Simulation summary

Formula, Space group, System, Method, Remark, Result, expt.
trigonal Ga6AsP2Sb3, "P31m, no. 157", -, PET-OMat-S (machine-learned potential), -, longitudinal wave speed cL in a polycrystal 4.400 km/s; transverse wave speed cT in a polycrystalline solid 2.523 km/s; ΘD (elastic) 282.2 K, -
HfNbCN, P-6m2, "neutral N vacancy, 32-atom cell, from the pure elements", r²SCAN, doubtful: it includes the strain energy of another functional's geometry, ΔEf 3.23 eV, -
(110) tetragonal Ni2Mn surface, "I4/mmm, no. 139", 9.3 Å thick film, GGA-PBE, -, workfunction 4.43 eV, -
monoclinic PtSnS2Se2, "P2/m, no. 10", "V_Se^0 center, calculated in a cell of 24 atoms", HSE06@PBE, -, calculated widest DOS gap near the Fermi level EF 0.404 eV; calculated HOMO-LUMO gap 0.404 eV, -
W4Se7Te, P3m1, "I substituting for Se (site 2 of 7), 1 in 28", r²SCAN, doubtful: it includes the strain energy of another functional's geometry, energy of substitution 2.23 eV, -
monoclinic ordered Ti0.5Zr0.5Te2, "P2/m, no. 10", -, LDA, "doubtful: the k-mesh, or the interpolation on it, may be too coarse", electronic density of states near the Fermi level (within about 0.2 eV) 0.388 states/eV per atom, -
tetragonal NbTaNa2O6, "P4/m, no. 83", -, MACE-MPA-0+D3(BJ) (machine-learned potential), -, enthalpy of formation -2.73 eV/atom, -
WSSe, -, "V_S^0 center in a sheet, calculated in a cell of 36 atoms", GGA-PBE, doubtful, CBM depth below vacuum 3.68 eV, -
C11b WSi2, -, -, GGA-PBE, -, V/N 13.7 Å3/atom, volume 13.48 Å³/atom (diffraction)
cubic ordered Ta0.75Nb0.25C, "Pm-3m, no. 221", "W_Nb center, 1 out of 4", optB88-vdW, -, electronic density of states near the Fermi level (within about 0.4 eV) 0.335 states/eV per atom, -
Al4Ba, -, "(100)-oriented film, thickness of about 9 Å, with substitution of the outermost Al by In", GGA-PBE, -, average nearest-neighbor distance 2.918 Å; thickness excluding van der Waals radii 7.541 Å; separation between a replacement atom and the closest atom in the rest of the thin film 2.884 Å, -
monoclinic Al3InP2As2, "Pm, no. 6", "S_P center (next to 3 Al and 1 In), +2.4% biaxial strain in the (001) plane ({0001} of the parent hexagonal lattice), 1 in 8 substituted", GGA-PBE, -, "a-axis lattice constant 6.942 Å; unit cell dimension b 4.143 Å; lattice parameter c 7.171 Å; doped-site bond distance d_avg, averaged over the 4 nearest neighbours 2.559 Å; volumetric strain based on volume per atom -0.444 %", -
monoclinic ordered PtGe0.25Si0.75, "Pm, no. 6", "C_i^0 center, calculated in a cell of 32 atoms", GGA-PBE, -, electronic density of states near the Fermi level (within about 0.4 eV) 0.246 states/eV per atom, -
orthorhombic PtPd3SiGe3, "Imm2, no. 44", -, PET-OMAD-S (machine-learned potential), -, enthalpy of formation -0.48 eV/atom, -
GeSi3O8, Pmmm, "neutral O vacancy (site 2 of 4), 36-atom cell", GGA-PBEsol, -, average outward relaxation of the first-neighbor shell around the defect -0.027 Å; displacement d_max of the most displaced host atom 0.066 Å, -
Ti3Co3GeSi2, P31m, -, LDA, -, electronic density of states near the Fermi level (within about 0.4 eV) 0.745 states/eV per atom, -
Hg4TeSe3, P-43m, -, Stillinger-Weber (force field), -, transverse wave speed cT in a polycrystalline solid 1.455 km/s; ΘD (elastic) 157.5 K, -
rock-salt PbSe, Fm-3m, "(001) surface, 15.3 Å film", HSE03, -, CBM depth below vacuum 3.62 eV, PbSe (Fm-3m): electron affinity 4.2 eV
orthorhombic GaAl3PSb3, "Amm2, no. 38", -, GGA-PBEsol, -, Al–neighbour distance averaged over the 4 closest atoms 2.599 Å, -
MoSeTe, P-6m2, "Bi substituting for Te, 1 in 8", optB88-vdW, "doubtful: the moment doesn't fit the electron count, so bands are partly filled on this k-mesh", net spin magnetization integrated over the cell 0.751 μ_B; highest spin magnetic moment among all atomic sites 0.095 μ_B, -
orthorhombic TaPb2ScO6, "Amm2, no. 38", "V_Pb^0 center, 30-site supercell, all Δμ = 0 relative to the elemental phases", GGA-PBE, doubtful: it includes the strain energy of another functional's geometry, ΔEf 4.11 eV, -
monoclinic SnSSe, "Cm, no. 8", "Br_Se center (site 4 of 4), 1 out of 8", r2SCAN+D3(BJ), -, calculated widest DOS gap near the Fermi level EF 0.795 eV; calculated HOMO-LUMO gap 0.000 eV, "SnSSe (alloy, P-3m1): band gap 1.59 eV (nanostructure, diffuse reflectance)"
hexagonal H2CdO2, -, "isolated sheet, 4-layer-thick film", r2SCAN+D3(BJ), -, electron band mass 0.32 mₑ, -
NbSSe, -, isolated sheet, r²SCAN, doubtful, electronic density of states near the Fermi level (within about 0.4 eV) 0.673 states/eV per atom, -
tetragonal ZnTe, "I-4m2, no. 119", "Li_Zn center, biaxial ε∥ = +1.5% on (001), 12.5% Li", GGA-PBEsol, -, "a-axis lattice constant 4.356 Å; lattice parameter c 5.916 Å; doped-site bond distance d_avg, averaged over the 4 nearest neighbours 2.635 Å; volumetric strain based on volume per atom -0.292 %", -
tetragonal LaB12Pb, "P4/mmm, no. 123", -, GGA-PBEsol, -, a-axis lattice constant 4.160 Å; lattice parameter c 8.341 Å, -
trigonal ZnMg2O3, "P-3m1, no. 164", "Na_Mg center, 1 out of 8", LDA, doubtful, net spin magnetization integrated over the cell 0.000 μ_B; highest spin magnetic moment among all atomic sites 0.000 μ_B, -
W3Se5S, -, isolated sheet, GGA-PBE, doubtful, CBM depth below vacuum 3.26 eV, -
trigonal Si3As4, "P31c, no. 159", "Ga_Si center (site 2 of 2), 1 out of 12", PW91, doubtful: it includes the strain energy of another functional's geometry, energy of substitution -0.44 eV, -
(001) rock-salt ThN surface, -, 12.8 Å thick film, GGA-PBEsol, -, workfunction 1.84 eV, ThN (Fm-3m): work function 3.1 eV
SrCa, P4/mmm, "neutral Ca vacancy, 32-atom cell, Sr-rich", PET-OMat-S (machine-learned potential), -, ΔEf 0.82 eV, -
orthorhombic GaMg2AgSe4, "Pmn2_1, no. 31", -, mBJ, -, electron band mass 0.25 mₑ, -